Co-Ni-Cu-Sn compound CoNi₃Cu₂Sn₂ (Pm, monoclinic), +2.4% biaxial strain in the (010) plane, other dimensions held by DFT-PBEsol → magnetization M 0.08 μB per atom
silver manganese nickel oxide (Ag₄Mn₃NiO₈) (C2/m, monoclinic) by DFT-r2SCAN → calculated band gap on the k-point mesh, which may exceed the true gap (0 if below 0.1 eV) 0.00 eV
In₂NSb (P3m1, trigonal) by DFT-PBE → electronic density of states near the Fermi level (within about 0.2 eV) 0.383 states/eV per atom, average electron speed at the Fermi level 4.837 10⁵ m/s
lanthanum tungsten oxide (La₂WO₆) (I-42m, tetragonal) by DFT-PBEsol → density 6.306 g/cc, avg. NN distance rNN 2.064 Å, lattice parameter along the a axis 4.255 Å, unit cell dimension c 16.22 Å, ⟨d⟩ from the W site to its 4 NNs 1.788 Å
hexagonal close-packed Pd by DFT-r2SCAN (remark: doubtful: it includes the strain energy of another functional's geometry) → E − E_fcc 29.35 meV per atom
cubic SrTiO₃ by DFT-PBEsol (remark: without LO-TO splitting) → highest Γ-point phonon frequency 533 cm-1; vs experiment: highest zone-centre phonon = 544 cm⁻¹ (cubic perovskite, single crystal, 300 K, infrared ellipsometry)
VW3 (Cmmm), +1.6% biaxial strain in the (010) plane by DFT-r2SCAN → lattice parameter along the a axis 3.177 Å, unit-cell edge length b 4.396 Å, unit cell dimension c 8.890 Å, density 16.11 g/cc, avg. NN distance rNN 2.695 Å, distance from tungsten to the closest atom in its first coordination shell 2.689 Å
Ga₃P₂As (Imm2, orthorhombic) by DFT-r2SCAN (remark: doubtful) → electron effective mass 0.19 m_0
β-WSi₂ by DFT-PBE (remark: doubtful: the gap is so narrow that the bands may be crossed or inverted) → calculated lowest direct bandgap 0.641 eV
Co-Cu compound Co₂Cu₃ (R-3m, rhombohedral) by MACE-MPA-0 (machine-learned potential) → single-crystal elastic constant C44 57.18 GPa, Poisson's ratio (Voigt–Reuss–Hill average) 0.306, longitudinal wave velocity of the polycrystalline aggregate 5.304 km s⁻¹, vt (polycrystal) 2.804 km s⁻¹, θD from the mean sound velocity 413.4 K
Hf₃GeO₈ (Cm, monoclinic) by optB88-vdW → mean atomic volume 13.9 Å3/atom
scandium indium aluminum nitride (Sc₂InAl₃N₆) (C2/m, monoclinic) by PET-OMat-S (machine-learned potential) → mean atomic volume 10.9 Å3/atom
ordered W₀.₅Mo₀.₅S₂ (P-6m2, hexagonal), +2.25% biaxial strain in the (0001) plane by GFN1-xTB (tight binding) (remark: doubtful: it relaxed to a cell whose proportions differ from the given one's by over 8%) → mean atomic volume 18.0 Å3/atom
In₃GaTe₂Se₂ (P3m1, trigonal), -0.8% uniaxial strain along [11-20] by PBE+D3(BJ) → energy relative to the unstrained structure 0.303 meV per atom, σ_uniaxial (tensile > 0) -0.394 GPa
ordered Ba₀.₅Sr₀.₅Al₄ (Cmmm, orthorhombic) by DFT-PBEsol → E_f -0.27 eV per atom
SnGe2Se3 (Cm) by DFT-r2SCAN → mean atomic volume 25.2 Å3/atom
Cd2Sb2O7 (Fd-3m), -1% biaxial strain in the (001) plane by HSE06@PBE → calculated VBM–CBM gap 1.92 eV
ordered PbSe₀.₅Te₀.₅ (R-3m, rhombohedral), +1% biaxial strain in the (0001) plane, other dimensions held by GFN1-xTB (tight binding) (remark: without LO-TO splitting) → highest Γ-point phonon frequency 164 cm-1
ordered Sn₀.₂Si₀.₃Ge₀.₅ (R3m, rhombohedral), -1.5% uniaxial strain along [1-100] by SevenNet-l3i5 (machine-learned potential) → mean atomic volume 24.6 Å3/atom
TaNb₅As₂P₄ (Imm2, orthorhombic), +1% biaxial strain in the (001) plane by SevenNet-l3i5 (machine-learned potential) → mean atomic volume 16.9 Å3/atom
Li₈GeO₆ (R-3, rhombohedral) by rigid-ion Morse (force field) → polycrystalline shear modulus in the Voigt-Reuss-Hill approximation 41.32 GPa, aggregate Young's modulus Y (VRH) 113.1 GPa, single-crystal elastic constant C11 187.7 GPa, single-crystal elastic constant C12 130.0 GPa, single-crystal elastic constant C13 96.93 GPa, single-crystal elastic constant C33 272.2 GPa
orthorhombic CaHfO₃ (Pnma, orthorhombic), +1% biaxial strain in the (100) plane by HSE06@PBE → calculated VBM–CBM gap 6.43 eV
cubic perovskite PbSnO3 (Pm-3m) by RPBE (remark: doubtful) → hole effective mass (harmonic mean over directions) 1.671 m_0
Nb (Im-3m), at 5 GPa by DFT-PBE → mean atomic volume 17.6 Å3/atom; vs experiment: Nb (Im-3m) at ambient pressure: volume = 18.07 Å³/atom (diffraction)